{"formula": "CrCoNiGa", "sg": "F-43m", "xc": "DFT (r2SCAN)", "ħω_p (intraband, unscreened) [eV]": 2.37, "energy of the lowest plasmon mode [eV]": 15.93, "solar absorptance α_s (opaque) [%]": 47, "T_lum (film thickness 10 nm) [%]": 14, "interband ε_2 averaged over 800–2500 nm": 23}
{"formula": "Ca2FeO3Br", "sg": "P4/nmm", "xc": "r²SCAN+U+rVV10", "electron effective mass m_n* (density of states) [m_e]": 15, "conduction-band effective DOS at 300 K [per cm³]": 1.4e+21, "energy separation to the next conduction band of the same spin [eV]": 0.00, "hole effective mass [m_e]": 1.4, "m_dh* [m_e]": 3.8, "effective valence band density of states (300 K) [per cm³]": 1.9e+20}
{"formula": "Na2Si3O7", "sg": "P21/c", "xc": "DFT (r2SCAN)", "3p-projected electron count per Si site in the occupied bands": 0.9, "occupied Si 3p band centre relative to the VBM [eV]": -4.81, "2p-projected electron count per O site in the occupied bands": 5.2, "occupied O 2p band centre relative to the VBM [eV]": -2.84}
{"formula": "La5Sn3Cl", "sg": "P6_3/mcm", "xc": "DFT (r2SCAN)", "B_0 [GPa]": 56}
{"formula": "CaIrVO6", "sg": "C2/c", "xc": "DFT (r2SCAN)", "mean atoms-in-molecules (AIM) charge on Ca [e]": 1.67, "mean atoms-in-molecules (AIM) charge on Ir [e]": 2.05, "mean atoms-in-molecules (AIM) charge on V [e]": 2.29, "mean atoms-in-molecules (AIM) charge on O [e]": -1.00}
{"formula": "TiVGe", "sg": "I4/mmm", "xc": "DFT (r2SCAN)", "4p-projected electron count per Ge site in the occupied bands": 3.2, "centre of gravity of the occupied Ge 4p states with respect to the Fermi energy [eV]": -3.19}
{"formula": "Pd8Bi2As", "sg": "P4/mmm", "xc": "DFT (r2SCAN)", "mean atoms-in-molecules (AIM) charge on Pd [e]": -0.18, "mean atoms-in-molecules (AIM) charge on Bi [e]": 0.62, "mean atoms-in-molecules (AIM) charge on As [e]": 0.17}
{"formula": "TlGeS2", "sg": "Pnma", "xc": "r²SCAN+rVV10", "effective hole mass along the crystallographic c axis [m_e]": 0.45, "hole effective mass along a [m_e]": 0.51, "m_h* (∥ b) [m_e]": 2.0}
{"formula": "Mg7Sb", "sg": "Fm-3m", "xc": "DFT (r2SCAN)", "modulus of rigidity (G) [GPa]": 22.9, "Young's modulus E [GPa]": 58.5, "lateral contraction ratio ν": 0.28, "volumetric mass density [g/cm3]": 2.68, "modulus of hydrostatic compression [GPa]": 43.5, "A^U": 0.03}
{"formula": "Cs4Pd(PO4)2", "sg": "P-1", "xc": "DFT (r2SCAN)", "mean atoms-in-molecules (AIM) charge on Cs [e]": 0.89, "mean atoms-in-molecules (AIM) charge on Pd [e]": 0.79, "mean atoms-in-molecules (AIM) charge on P [e]": 3.82, "mean atoms-in-molecules (AIM) charge on O [e]": -1.50}
{"formula": "La3Rh8Pt", "sg": "R-3m", "xc": "DFT (r2SCAN)", "ħω_p (intraband, unscreened) [eV]": 3.62, "unscreened plasma energy (minimum over polarisation directions) [eV]": 3.03, "energy of the lowest plasmon mode [eV]": 10.51, "−Re(ε)/Im(ε) at a wavelength of 633 nm": 0.38, "solar absorptance α_s (opaque) [%]": 35, "T_lum (film thickness 10 nm) [%]": 18}
{"formula": "AuCu3-type UTl3", "xc": "DFT (r2SCAN)", "density of electronic states at ε_F [per eV per atom]": 0.61}
{"formula": "La4MnOSe6", "sg": "P6_3mc", "xc": "r²SCAN shifted to the HSE06 gap", "direct absorption onset at α = 1 μm⁻¹ [eV]": 2.94, "calculated optical absorption onset relative to E_g [eV]": 0.15, "direct absorption onset at α = 10 μm⁻¹ [eV]": 3.54, "direct optical absorption coefficient α at λ = 589 nm [per μm]": 0.00, "ideal solar cell efficiency η (thickness L = 0.5 μm, direct absorption) [%]": 5.0}
{"formula": "FrKI2", "sg": "R-3m", "xc": "r²SCAN+rVV10", "3p-projected electron count per K site in the occupied bands": 6.0, "occupied K 3p band centre relative to the VBM [eV]": -12.25, "5p-projected electron count per I site in the occupied bands": 5.7, "occupied I 5p band centre relative to the VBM [eV]": -0.46}
{"formula": "Ca2Pt2InGe3", "sg": "Cm", "xc": "DFT (r2SCAN)", "atomic volume [A^3/atom]": 20.0}
{"formula": "In2Se3 (indium(III) selenide)", "sg": "Imm2", "xc": "r²SCAN+rVV10", "B_0 [GPa]": 29, "measured": "In2Se3 (beta' (monoclinic, layered), C2/m): bulk modulus 41.7 GPa (powder, synchrotron XRD in diamond anvil cell)"}
{"formula": "LaRhAuGa2", "sg": "P4/nmm", "xc": "DFT (r2SCAN)", "ε′(633 nm)": -3.8, "imaginary part of the dielectric constant at a wavelength of 633 nm": 16}
{"formula": "Ni7ZnSb2", "sg": "I4/mmm", "xc": "DFT (r2SCAN)", "elastic stiffness constant C11 [GPa]": 172, "elastic stiffness constant C12 [GPa]": 131, "elastic stiffness constant C13 [GPa]": 141, "elastic stiffness constant C33 [GPa]": 228, "elastic stiffness constant C44 [GPa]": 83.0, "elastic stiffness constant C66 [GPa]": 88.0}
{"formula": "NaPuAs2O7", "sg": "P1", "xc": "hybrid DFT (HSE06)", "calculated bandgap [eV]": 3.50}
{"formula": "Fe2Ni3Ir5", "sg": "C2/m", "xc": "DFT (r2SCAN)", "density of electronic states at ε_F [per eV per atom]": 0.74}
{"formula": "NdAsS", "sg": "Pnma", "xc": "DFT (r2SCAN)", "absorptive part of the interband relative permittivity at 3 eV": 8.8, "absorptive part of the interband relative permittivity at 5 eV": 10}
{"formula": "Rb3PrPm2S6", "sg": "C2/m", "xc": "r²SCAN+rVV10", "electron effective mass along the a axis [m_e]": 0.50, "electron effective mass along [010] [m_e]": 0.50, "electron effective mass perpendicular to the ab plane [m_e]": 0.71}
{"formula": "BiCd(BF4)F6", "sg": "P21/c", "xc": "DFT (r2SCAN)", "electron effective mass at 5° from c* [m_e]": 0.89, "electron effective mass along [010] [m_e]": 0.90, "electron effective mass along a direction 5° from [100] [m_e]": 1.2}
{"formula": "Ca2Pt4InSb3", "sg": "P-4m2", "xc": "DFT (r2SCAN)", "volumetric mass density [g/cm3]": 9.98}